1. willemite-II Si3N4 (I-43d), neutral Li interstitial, 28-atom cell: r2SCAN largest shift of a host atom 0.339 Å
2. HfMoC (P3m1), (11-20) surface, 4.7 Å film: PBEsol (remark: doubtful: it includes the strain energy of another functional's geometry) surface energy 2.89 J/m2
3. Zr2S3Se (P-3m1), neutral S vacancy (site 2 of 3), 36-atom cell: PBE (remark: doubtful: the moment doesn't fit the electron count, so bands are partly filled on this k-mesh) net spin moment of the cell 1.47 μB, largest spin moment on one atom 0.345 μB
4. B20 RuSi, (001) surface plane, 9.4 Å thick film: HSE06 work function 4.82 eV
5. Cd4ZnSe4S (Cm): Stillinger-Weber (force field) shear modulus (Hill average) 32.92 GPa, Young's modulus (Hill average) 83.30 GPa, highest zone-centre vibration of the computed cell 411.4 cm⁻¹, energy of mixing from Cd4ZnS5 and Cd4ZnSe5 in the Cm structure 3.203 meV/atom, Poisson's ratio (Hill average) 0.265, longitudinal speed of sound in a polycrystal 4.324 km/s
6. B2 AgY, neutral Ag vacancy defect, 32-atom supercell: revTPSS density of states within about 0.4 eV of the Fermi level 0.901 states/eV per atom
7. Li3Al2GaO6 (P31m), (10-10) surface plane, 9.3 Å thick film: HSE06@PBE theoretical band gap 3.70 eV
8. ordered Mg0.5Zn0.5Se0.25Te0.75 (Pm), substitutional Sb impurity at the Te site (site 3 of 3), (001) biaxial strain ε = +2% ({0001} in hexagonal indices), substitution fraction 1/12: PBEsol substitution energy 2.14 eV
9. Hf4CN3 (Cmmm): PBE density of states within about 0.4 eV of the Fermi level 0.263 states/eV per atom
10. ilmenite-type LiNbO3 (R-3): PBE volume 11.4 Å³/atom; vs measured: volume 11.26 Å³/atom (diffraction)
11. WN (P3m1), neutral W vacancy defect, 36-atom simulation cell, N-rich chemical potentials: r2SCAN+D3(BJ) defect formation energy 1.72 eV
12. ordered MgSe0.4Te0.6 (C2/m): mBJ theoretical widest gap near the Fermi level 1.612 eV, theoretical gap between filled and empty levels 1.612 eV